According to optB86b-vdW, orthorhombic ZrTiTa2Mo6 [Amm2] (under biaxial strain of -1.5% in the (001) plane) has a density of states within about 0.2 eV of the Fermi level of 0.845 states/eV per atom.

According to r²SCAN, cubic NaLi2P [Fm-3m] has a formation energy of -0.68 eV per atom.

According to rVV10, trigonal Zr2SSe2Te [P3m1] has a density of states within about 0.2 eV of the Fermi level of 0.245 states/eV per atom, a shear modulus (Hill average) of 20.35 GPa, a Young's modulus (Hill average) of 50.90 GPa, an elastic constant C11 of 95.10 GPa, an elastic constant C12 of 22.32 GPa and an elastic constant C13 of 13.07 GPa.

According to r²SCAN, tetragonal CsRbK2S2 [P4mm] has a volume of 34.9 Å³ per atom.

At the r²SCAN level, Zr4CoCu [Cmmm] shows a volume of 18.6 Å³ per atom.

At the r²SCAN level, delafossite AgAlO2 [R-3m] shows a volume of 11.0 Å³ per atom. Experiment gives AgAlO2 (P63/mmc) a volume of 11.09 Å³/atom (diffraction).

According to PET-MAD-S 1.6 (machine-learned potential), rhombohedral BaSrPtGa [R3m] (pressurized to 2 GPa) (remark: without LO-TO splitting) has a highest zone-center phonon of 191 cm⁻¹.

According to r²SCAN, GaSnSb [P-3m1] (+3% uniaxial strain along [1-100]) (remark: without LO-TO splitting) has a highest zone-center phonon of 243 cm⁻¹.

According to WC, tetragonal SrMgRh2N2 [P4/mmm] has a volume of 15.9 Å³ per atom.

According to HSE06+D3(BJ), trigonal mercuric oxide [P3_221] has a calculated band gap of 2.23 eV. When HgO (Pnma) is measured, the band gap is 1.9 eV (powder).

At the PBEsol level, CsNdS2 [P63/mmc] (-3% biaxial strain in the (0001) plane) shows a lattice constant a of 4.035 Å, a lattice constant c of 16.10 Å, a density of 4.992 g/cm³, a mean distance to the nearest neighbour of 2.941 Å, a shortest distance from S to its first shell of neighbours of 2.780 Å and a longest distance from S to its first shell of neighbours of 2.780 Å. In experiments on unstrained CsNdS2 (P63/mmc), a = 4.205 Å.

At the PBEsol level, monoclinic Ca2MgN2 [C2/m] (under biaxial strain of +0.5% in the (001) plane) shows a lowest optical phonon at the zone centre (negative if imaginary) of 147.3 cm⁻¹.

According to PBEsol, orthorhombic Mg2ZnSn3O6 [Fmm2] has a bulk modulus of 75 GPa.

According to r²SCAN, trigonal Cd2HgZnS4 [P3m1] (remark: without LO-TO splitting) has a highest zone-center phonon of 324 cm⁻¹.

At the PBEsol level, cubic SrLaFe2O6 [Fm-3m] shows a calculated band gap of 0.00 eV.

According to PBEsol, CuInTe2 [I-42d] has a lowest optical phonon at the zone centre (negative if imaginary) of 48.08 cm⁻¹, a mean lattice thermal conductivity at 300 K of 8.384 W/(m K), a lattice thermal conductivity across the c axis at 300 K of 8.495 W/(m K), a lattice thermal conductivity along the c axis at 300 K of 8.162 W/(m K) and a mean lattice thermal conductivity at 300 K with a single isotope of each element of 8.510 W/(m K). When it is measured, the thermal conductivity is 4.9 W/(m K) (chalcopyrite, 300 K) and the thermal conductivity is 6.12 W/(m K) (polycrystal, 295 K, laser flash).